{"compound": "monoclinic PtCu₅", "space_group": "No. 12", "method": "GGA-PBEsol", "V/N [Å3/atom]": 12}
{"compound": "monoclinic TiSi₂O₆", "space_group": "No. 5", "method": "rigid-ion Morse (force field)", "V/N [Å3/atom]": 14}
{"compound": "tetragonal Ti₂CuAl", "space_group": "No. 123", "system": "biaxial ε_∥ = -1%, (001) plane", "method": "EAM (force field)", "V/N [Å3/atom]": 16}
{"compound": "trigonal MgPb₅Se₃Te₃", "space_group": "No. 156", "method": "PET-OMat-S (machine-learned potential)", "V/N [Å3/atom]": 40}
{"compound": "rhombohedral BiFeO3", "space_group": "R3c", "method": "SevenNet-l3i5 (machine-learned potential)", "remark": "not the ground state", "V/N [Å3/atom]": 13, "expt.": "volume = 12.48 Å³/atom (diffraction)"}
{"compound": "monoclinic In₃Al₃P₄As₂", "space_group": "No. 8", "system": "biaxial ε_∥ = +1.6%, (010) plane", "method": "PET-OMat-S+D3(BJ) (machine-learned potential)", "V/N [Å3/atom]": 24}
{"compound": "rhombohedral ordered Mg₀.₇₅Zn₀.₂₅O", "space_group": "No. 166", "system": "biaxial ε_∥ = -2%, (0001) plane", "method": "rigid-ion Morse (force field)", "V/N [Å3/atom]": 9}
{"compound": "orthorhombic CdZnSeTe", "space_group": "No. 25", "method": "PET-OMat-S+D3(BJ) (machine-learned potential)", "V/N [Å3/atom]": 28}
{"compound": "tetragonal ordered Sn₀.₂₅Si₀.₂₅Ge₀.₅", "space_group": "No. 115", "system": "biaxial ε_∥ = +1%, (001) plane", "method": "PET-MAD-S 1.6 (machine-learned potential)", "V/N [Å3/atom]": 25}
{"compound": "Mo4S4SeTe3", "space_group": "Cm", "system": "-1.6% biaxial strain in the (100) plane", "method": "SevenNet-l3i5+D3(BJ) (machine-learned potential)", "V/N [Å3/atom]": 20}
{"compound": "hexagonal Mg₄LaCo", "space_group": "No. 189", "method": "GGA-PBE", "V/N [Å3/atom]": 23}
{"compound": "orthorhombic PdNiSi₂", "space_group": "No. 31", "system": "+2.4% strain applied along the [010] axis", "method": "PET-MAD-S 1.6 (machine-learned potential)", "V/N [Å3/atom]": 13}
{"compound": "monoclinic Co₂Ni₂GeSi₃", "space_group": "No. 6", "system": "biaxial ε_∥ = -1%, (001) plane", "method": "GFN1-xTB (tight binding)", "V/N [Å3/atom]": 13}
{"compound": "trigonal Pb₂HgS₃", "space_group": "No. 164", "method": "PET-MAD-S 1.6 (machine-learned potential)", "V/N [Å3/atom]": 25}
{"compound": "cubic InN", "method": "PBE+D3(BJ)", "V/N [Å3/atom]": 16, "expt.": "InN (P63mc): volume = 15.39 Å³/atom (diffraction)"}
{"compound": "tetragonal ordered Mg₀.₅Zn₀.₅Te", "space_group": "No. 115", "system": "biaxial ε_∥ = +1.6%, (110) plane", "method": "PET-OMAD-S (machine-learned potential)", "V/N [Å3/atom]": 31}
{"compound": "tetragonal WCrO₆", "space_group": "No. 123", "method": "GGA-PBEsol", "V/N [Å3/atom]": 13}
{"compound": "rhombohedral LiNaClBr", "space_group": "No. 160", "system": "biaxial ε_∥ = +1.5%, (0001) plane", "method": "PBE+D3", "V/N [Å3/atom]": 22}
{"compound": "Ag3Bi2SbSe6", "space_group": "P-3m1", "method": "PET-MAD-S 1.6 (machine-learned potential)", "V/N [Å3/atom]": 25}
{"compound": "monoclinic ordered Cd₀.₇₅Hg₀.₂₅Te", "space_group": "No. 8", "system": "biaxial ε_∥ = -1.5%, (010) plane", "method": "Stillinger-Weber (force field)", "V/N [Å3/atom]": 33}
{"compound": "β-tridymite SiO₂", "space_group": "No. 194", "system": "biaxial ε_∥ = -2%, (112̄0) plane", "method": "PBE+D3(BJ)", "V/N [Å3/atom]": 17, "expt.": "unstrained SiO2 (P63/mmc): volume = 15.23 Å³/atom (diffraction)"}
{"compound": "monoclinic InGa₂AlO₆", "space_group": "No. 8", "system": "biaxial ε_∥ = +1.5%, (100) plane", "method": "SevenNet-l3i5 (machine-learned potential)", "V/N [Å3/atom]": 12}
{"compound": "Sn", "space_group": "P43212", "method": "PBE+D3", "V/N [Å3/atom]": 31, "expt.": "Sn (I41/amd): volume = 27.06 Å³/atom (298 K, diffraction)"}
{"compound": "orthorhombic Re₂Ag", "space_group": "No. 65", "method": "r²SCAN", "V/N [Å3/atom]": 15}